Calculated properties

When Al$_{2}$N$_{3}$Sc in P-6m2 (-1.5% uniaxial strain parallel to [1-100]) is calculated with DFT-PBEsol, the V/N is 11 A^3/atom.
We ran BEEF-vdW on ilmenite-type zinc metasilicate in R-3 (5 GPa) and found that its V/N is 9 A^3/atom. When ZnSiO3 (C2/c) at ambient pressure is measured, the volume is 11.05 Å³/atom (diffraction).
We ran MS1 on CrNiO$_{3}$ in R-3 and found that its V/N is 10 A^3/atom.
When ZnIn2SnO6 in R3 (-1.2% uniaxial strain along [0001]) is calculated with DFT-r2SCAN, the V/N is 12 A^3/atom.